First-principles data

We ran rVV10 on a substitutional As impurity at the Se site (As_Se) (next to 3 Pt) in Sn4PtS8Se2 in No. 156 (substitution level 1/6) and found that its substitution energy E_sub is 0.52 eV.
We ran r2SCAN+D3(BJ) on InBr3 in C2/m and found that its cell volume per atom is 31.3 A^3/atom. Experiment gives it a volume of 30.33 Å³/atom (diffraction).
When the (110) BaGeAs2 surface in No. 122 (13.2 Å thick) is calculated with r2SCAN+D3(BJ)-ATM, the surface energy per unit area is 0.54 J/m^2.
When a substitutional Mo impurity at the Fe site (Mo_Fe) (site 1 of 4) in Fe13Ge3 in No. 221 (substitution level 1/26) is calculated with WC, the density of states within about 0.4 eV of the Fermi energy is 0.941 states/eV per atom, the spin polarization near the Fermi level is 11.49 %, the total spin magnetic moment of the cell is 42.59 μ_B and the largest on-site spin moment is 2.437 μ_B.